DFT results

r2SCAN+SOC run on Ir-Ru compound IrRu2 in I4/mmm, No. 139, on the lattice of IrPt2 finished: density of states within about 0.2 eV of the Fermi energy = 1.065 states/eV per atom
DFT-HSE06 run on Cu2AuSbS4 in I-42m, No. 121, -1% uniaxial strain along [001] finished: volume per atom = 20.9 Å^3/atom
LAK run on Rb4PI in R-3m, No. 166 finished: calculated electronic band gap = 0.00 eV
PBE0-1/3 run on magnesium indium aluminum telluride (MgInAlTe4) in I-4, No. 82, -1% uniaxial strain along [100] finished: calculated lowest direct band-gap energy E_dir = 3.445 eV
vdW-DF2 run on Li2PtGa in F-43m finished: density of states within about 0.2 eV of the Fermi energy = 0.370 states/eV per atom, Fermi velocity averaged over the Fermi surface = 7.902 10⁵ m/s, orientationally averaged unscreened plasma frequency = 6.661 eV, ⟨ρλ⟩ (orientational average) = 9.594 10⁻¹⁶ Ω m²
DFT-PBEsol run on indium gallium aluminum antimonide (InGa2Al2Sb5) in I-4m2, No. 119 (remark: doubtful: the gap is so narrow that the bands may be inverted) finished: hole eff. mass (directional harmonic avg.) = 0.063 mₑ
DFT (LDA) run on strontium iridium hydride (Sr2IrH5) in I4mm, No. 107, +3.6% uniaxial strain along [001] finished: volume per atom = 13.3 Å^3/atom
PET-OMAD-S (machine-learned potential) run on CuIn3Sb2Te2 in P-4m2, -1% uniaxial strain along [100] finished: volume per atom = 32.0 Å^3/atom
DFT-PBEsol run on Ti-W-Al compound Ti2WAl3 in P2/m, No. 10 finished: density of states within about 0.4 eV of the Fermi energy = 0.600 states/eV per atom, frequency of the highest optical mode at Γ in the computed cell = 364.6 cm^-1
DFT-r2SCAN run on silver gallium scandium sulfide (Ag2GaScS4) in I-4, No. 82, on the lattice of Ag2GaAlS4 finished: average nearest-neighbor distance ⟨dNN⟩ = 2.327 Å, average Sc-site bond length (4 nearest neighbors) = 2.412 Å
DFT-PBEsol run on potassium sodium zinc phosphide (KNaZn2P2) in P-3m1, No. 164 finished: hole eff. mass (directional harmonic avg.) = 0.199 mₑ, polycrystalline shear modulus in the Voigt-Reuss-Hill approximation = 30.30 GPa, VRH Young's modulus = 73.79 GPa, stiffness matrix element C11 = 140.3 GPa, stiffness matrix element C12 = 42.04 GPa
HSEsol run on C2HgN2 in I-42d, at 0.5 GPa finished: calculated electronic band gap = 5.93 eV
DFT-r2SCAN run on Ag-In-Cu-Sn compound Ag3InCu2Sn2 in Amm2, No. 38 finished: volume per atom = 18.6 Å^3/atom
DFT-r2SCAN run on Ti2Cr in Cmcm, -1.2% uniaxial strain along [010] finished: distance from titanium to the furthest atom in its first coordination sphere = 3.079 Å, average lateral strain = 0.384 %
HSE06+D3 run on NaH2N in P-42_1m, No. 113, -1.5% biaxial strain in the (001) plane (remark: without LO-TO splitting) finished: ω_max(Γ) = 3443 cm^-1 [measured: unstrained NaH2N (Fddd): highest zone-centre phonon = 3261 cm⁻¹ (powder, 295 K, Raman spectroscopy)]
DFT-PBEsol run on TaNiCuAl in F-43m finished: calculated electronic band gap = 0.00 eV
PET-MAD-S 1.6+D3(BJ) (machine-learned potential) run on Al3P2As in Imm2, No. 44 finished: wavenumber of the lowest-lying optical phonon at the Brillouin zone centre (negative if imaginary) = 115.2 cm^-1
DFT (LDA) run on tin scandium telluride (SnSc4Te7) in P-3m1, No. 164 finished: wavenumber of the lowest-lying optical phonon at the Brillouin zone centre (negative if imaginary) = 16.48 cm^-1
v2-sregTM run on InYO2 in P63/mmc, on the lattice of InBiO2 finished: calculated electronic band gap = 0.00 eV
DFT-HSE06 run on RuPbTeO6 in P312, No. 149, +1% biaxial strain in the (0001) plane finished: largest single-site spin moment (m_max) = 1.327 μ_B, ΔE vs. the undeformed cell = 2.666 meV atom⁻¹, ⟨σ∥⟩ (tension positive) = 2.968 GPa
PET-MAD-S 1.6+D3(BJ) (machine-learned potential) run on CdCu2SiSSe3 in Cm, No. 8 finished: wavenumber of the lowest-lying optical phonon at the Brillouin zone centre (negative if imaginary) = 42.36 cm^-1
rVV10 run on Cu2SiO3 in Cmc2_1, No. 36, -1.6% biaxial strain in the (100) plane finished: ΔE vs. the undeformed cell = 3.043 meV atom⁻¹, ⟨σ∥⟩ (tension positive) = -1.983 GPa
r2SCAN+D3(BJ) run on hafnium niobium sulfide (HfNb2S6) in P-31m, No. 162 finished: unit cell dimension a = 5.970 Å, lattice constant c = 5.874 Å, volumetric mass density = 5.098 g cm⁻³, average nearest-neighbor distance ⟨dNN⟩ = 2.487 Å
DFT-PBEsol run on zirconium titanium bismuth arsenide (Zr3TiBi2As2) in P3m1, No. 156, on the lattice of Zr3TiBi2P2 finished: wavenumber of the lowest-lying optical phonon at the Brillouin zone centre (negative if imaginary) = 76.34 cm^-1